Calculated properties

[PBEsol] TaNb3N4 (#25), +4.5% isotropic strain within the (001) plane: lattice constant a = 3.065 Å, lattice constant b = 5.980 Å, lattice constant c = 4.961 Å, density = 9.419 g/cm³, mean distance to the nearest neighbour = 2.230 Å, shortest distance from Ta to its first shell of neighbours = 2.221 Å
[PBE+D3(BJ)] Zr2SSeTe2 (#156): lattice constant a = 3.786 Å, lattice constant c = 12.54 Å, density = 5.854 g/cm³, mean distance to the nearest neighbour = 2.708 Å, shortest distance from Te to its first shell of neighbours = 2.902 Å, longest distance from Te to its first shell of neighbours = 2.913 Å
[PBEsol] La4Mn3FeSi4 (#25): lattice constant a = 4.040 Å, lattice constant b = 8.036 Å, lattice constant c = 7.258 Å, density = 6.261 g/cm³, mean distance to the nearest neighbour = 2.573 Å
[PBE] Mn5In3B (#193): lattice constant a = 7.850 Å, lattice constant c = 5.243 Å
[PBEsol] zinc indium selenide (#82), +1% isotropic strain within the (001) plane: lattice constant a = 5.732 Å, lattice constant c = 11.38 Å, density = 5.426 g/cm³, mean distance to the nearest neighbour = 2.505 Å, shortest distance from Se to its first shell of neighbours = 2.464 Å, longest distance from Se to its first shell of neighbours = 2.607 Å [experiment: unstrained ZnIn2Se4 (defect chalcopyrite, I-4): a = 5.711, c = 11.42 Å (298 K), density = 5.44 g/cm³]
[PBEsol] RuCoSi2 (#123), under 9 GPa pressure: lattice constant a = 2.843 Å, lattice constant c = 5.466 Å, density = 8.123 g/cm³, mean distance to the nearest neighbour = 2.406 Å, shortest distance from Ru to its first shell of neighbours = 2.484 Å, longest distance from Ru to its first shell of neighbours = 2.843 Å
[PBEsol] fluorite calcium fluoride: lattice constant a = 5.425 Å, density = 3.248 g/cm³, mean distance to the nearest neighbour = 2.349 Å [experiment: a = 5.46 Å (fluorite, 298 K), density = 3.18 g/cm³ (CaF2 type)]
[PBE+D3(BJ)] HfTiSe4 (#12), -0.75% isotropic strain within the (001) plane: lattice constant a = 13.36 Å, lattice constant b = 3.577 Å, lattice constant c = 6.256 Å, density = 6.768 g/cm³, mean distance to the nearest neighbour = 2.581 Å, shortest distance from Hf to its first shell of neighbours = 2.637 Å
[LDA] thenardite (sodium sulfate), +2% axial strain in the [100] direction: lattice constant a = 5.878 Å, lattice constant b = 9.493 Å, lattice constant c = 12.03 Å, density = 2.810 g/cm³, mean distance to the nearest neighbour = 1.709 Å, shortest distance from Na to its first shell of neighbours = 2.272 Å [experiment: Na2SO4 (oF56, Fddd): a = 5.86 Å (on the paper's own axes); unstrained Na2SO4 (thenardite, Fddd): density = 2.67 g/cm³ (specific gravity)]
[LDA] TmAgGe (#189), -3% isotropic strain within the (0001) plane: lattice constant a = 6.696 Å, lattice constant c = 4.304 Å, density = 10.41 g/cm³, mean distance to the nearest neighbour = 2.691 Å, shortest distance from Ge to its first shell of neighbours = 2.589 Å, longest distance from Ge to its first shell of neighbours = 2.934 Å [experiment: unstrained TmAgGe (hexagonal AlNiZr-type (ordered Fe2P), P-62m): a = 7.05, c = 4.14 Å (300 K, powder X-ray diffraction)]
[rev-vdW-DF2] Ge2Si3C3Sn2 (#160): lattice constant a = 3.320 Å, lattice constant c = 53.16 Å, density = 4.937 g/cm³, mean distance to the nearest neighbour = 2.077 Å
[LDA] Eu4Ag3InAs4 (P-6m2): lattice constant a = 4.464 Å, lattice constant c = 15.38 Å, density = 8.424 g/cm³, mean distance to the nearest neighbour = 2.769 Å, shortest distance from As to its first shell of neighbours = 2.577 Å, longest distance from As to its first shell of neighbours = 2.581 Å
[PBE] La2Co2Cd (#127): lattice constant a = 7.460 Å, lattice constant c = 4.055 Å
[PBE+D3(BJ)] selenium (#152), -1.5% isotropic strain within the (0001) plane: lattice constant a = 4.005 Å, lattice constant c = 5.174 Å, density = 5.474 g/cm³, mean distance to the nearest neighbour = 2.449 Å, shortest distance from Se to its first shell of neighbours = 2.449 Å, longest distance from Se to its first shell of neighbours = 2.449 Å [experiment: unstrained Se (hexagonal, P3121): density = 4.8 g/cm³ (300 K); unstrained Se (trigonal chain structure, P3121): a = 4.368, c = 4.958 Å (x-ray diffraction)]
[PBEsol] Pd2GeSi (Pmc21), -1% uniaxial strain along [001]: lattice constant a = 3.538 Å, lattice constant b = 6.153 Å, lattice constant c = 5.564 Å, density = 8.597 g/cm³, mean distance to the nearest neighbour = 2.446 Å, shortest distance from Pd to its first shell of neighbours = 2.413 Å
[PBEsol] Sr3P4 (#43), +1.5% axial strain in the [001] direction: lattice constant a = 14.12 Å, lattice constant b = 17.14 Å, lattice constant c = 5.880 Å, density = 3.612 g/cm³, mean distance to the nearest neighbour = 2.577 Å, shortest distance from P to its first shell of neighbours = 2.234 Å [experiment: Sr3P4 (Fdd2): a = 14.3, b = 17.372, c = 5.839 Å (on the paper's own axes)]